DFT results

Compound	Theory	Volume [A^3/atom]	experimental value
antiperovskite Sc3BPb	MACE-MPA-0 (machine-learned potential)	21	volume 19.75 Å³/atom (diffraction)